Calculated properties

monoclinic SnPtS4 (space group C2/m, monoclinic) by vdW-DF -> mh* (harmonic average over directions) 0.640 m_e, shear modulus (VRH average) 19.46 GPa, aggregate Young's modulus Y (VRH) 48.48 GPa, Poisson's ratio (Hill) 0.246
monoclinic HfZrTi2Si8 (space group Cm, monoclinic), neutral Ti-on-Si antisite (Ti_{Si}) (site 2 of 6), 24-atom cell by vdW-DF-cx -> average DOS within approximately ±0.4 eV of the Fermi level 0.315 states/eV per atom
cubic Ge3N4 (space group I-43d, cubic), neutral N vacancy (V_{N}), 28-atom cell by GGA-PBE (remark: doubtful) -> total magnetic moment per cell 0.925 Bohr magnetons
monoclinic Ti4N4SO (space group Cm, monoclinic) by PBEsol+U -> conduction-band effective mass 0.93 m_e
InGaAlN3 (space group P3m1), (11-20) surface, 6.6 Å film by PBE+D3 -> valence band maximum below the vacuum level 5.4 eV
MgZnSSe (space group P3m1), (11-20) surface, 8.1 Å film by GGA-PBE -> computed minimum direct band gap 2.588 eV
trigonal Ge2SbAuTe5 (space group P3m1, trigonal) by GGA-PBE -> average DOS within approximately ±0.2 eV of the Fermi level 0.643 states/eV per atom
Pb5S4Se (space group R-3m), (11-20) surface, 4.3 Å film by PET-MAD-S 1.6 (machine-learned potential) -> surface formation energy 0.2 J m⁻²
tetragonal CdAlGaTe4 (space group I-4, tetragonal) by GGA-PBEsol -> mh* (harmonic average over directions) 0.247 m_e, shear modulus (VRH average) 17.34 GPa, aggregate Young's modulus Y (VRH) 43.69 GPa, c11 43.66 GPa, c12 18.58 GPa, c13 25.56 GPa
Ta2O5 (space group Cmmm), (010) surface, 12.9 Å film by GGA-PBE -> E_vac − E_CBM 4.6 eV; vs lab value: Ta2O5 (phase not stated): electron affinity 3.3 eV
Ti2N2ClBr, atomically thin sheet by GGA-PBEsol (remark: doubtful) -> E_vac − E_CBM 5.7 eV
InAlSb2 (space group R3m), Hg substituting for Al, 1 in 7 by GGA-PBEsol -> lattice parameter a 4.479 Å, unit cell dimension c 22.10 Å, mean distance between the dopant and its 4 nearest neighbours 2.779 Å, change in average atomic volume 0.573 %
6H-SiC (space group P63mc) by GGA-PBEsol -> computed widest gap in the density of states around EF 1.914 eV, computed energy separation between the highest filled and lowest empty states 1.914 eV; vs lab value: band gap 3.02 eV (6H, 298 K)
rhombohedral MoSTe (space group R3m, rhombohedral), atomically thin sheet, 1 layer by r²SCAN (remark: doubtful) -> E_vac − E_CBM 3.4 eV
schafarzikite-type ZnSb2O4 by r²SCAN -> computed widest gap in the density of states around EF 3.031 eV, computed energy separation between the highest filled and lowest empty states 3.031 eV
tetragonal Ga3AsSb2 (space group I-4m2, tetragonal) by PBEsol+D3 -> computed energy separation between the highest filled and lowest empty states 0.000 eV
KO3Cl, thin (010)-oriented layer, about 8 Å thick, with S for the outermost O by GGA-PBEsol -> average nearest-neighbor distance ⟨dNN⟩ 1.800 Å, vertical distance between the top and bottom atoms 8.766 Å, substituent–host nearest-neighbor distance in the film 1.989 Å
coloradoite (HgTe) by GGA-PBE -> highest Gamma-point phonon wavenumber of the calculated cell 121.1 cm^-1
orthorhombic Nb2AsP (010) surface (space group Imm2, orthorhombic), 3.4 Å film by GGA-PBE -> E_vac − E_CBM 4.8 eV
α-Ta (110) surface, 21.1 Å film by GGA-PBEsol -> average DOS within approximately ±0.2 eV of the Fermi level 1.331 states/eV per atom
orthorhombic In4GaPAs4 (010) surface (space group Imm2, orthorhombic), 8.4 Å film by GGA-PBE (remark: doubtful: it includes the strain energy of another functional's geometry) -> surface formation energy 0.5 J m⁻²
orthorhombic Ti2TaRuAl8 (space group Amm2, orthorhombic), neutral Ta-on-Ti antisite (Ta_{Ti}) (site 2 of 2), 36-atom cell, from the pure elements by PET-MAD-S 1.6 (machine-learned potential) -> defect formation energy 0.6 eV
N-melilite La2Si3N4O3 by MACE-MPA-0 (machine-learned potential) -> formation enthalpy -2.2 eV per atom
hexagonal diamond Si, neutral vacancy (V_{Si}), 48-atom cell, from the pure elements by PET-OMat-S (machine-learned potential) -> defect formation energy 3.6 eV; vs lab value: Si (Fd-3m): vacancy formation energy 3.6 eV (error 0.5 eV)
rhombohedral Al4C3 (space group R-3m, rhombohedral), substitutional P on the C site (P_{C}) (5-fold site), under +1.5% of biaxial strain in the (0001) plane, 1 in 12 by GGA-PBEsol -> lattice parameter a 3.389 Å, unit cell dimension c 25.45 Å, mean distance between the dopant and its 5 nearest neighbours 2.277 Å, change in average atomic volume 2.100 %
β-GaSe by LDA -> volume 24 Å^3/atom; vs lab value: volume 24.13 Å³/atom (diffraction)
trigonal YScAlN3 (11-20) surface (space group P3m1, trigonal), 9.5 Å film by GGA-PBE -> valence band maximum below the vacuum level 2.9 eV
Ni3Al5 (space group C2/m) by r²SCAN -> average DOS within approximately ±0.4 eV of the Fermi level 0.371 states/eV per atom
tetragonal HfWO4 (101) surface (space group P4/mmm, tetragonal), 8.6 Å film by GGA-PBE -> computed Eg 0.0 eV
Al3PAs2 (space group P3m1), (11-20) surface, 8.0 Å film by PBE+D3 (remark: doubtful: it includes the strain energy of another functional's geometry) -> surface formation energy 0.9 J m⁻²
NaCl-type NaH (001) surface, 21.5 Å film by PET-MAD-S 1.6+D3(BJ) (machine-learned potential) -> surface formation energy 0.4 J m⁻²
MgCd2PAs (space group P3m1), (11-20) surface, 6.3 Å film by GGA-PBEsol -> surface formation energy 0.7 J m⁻²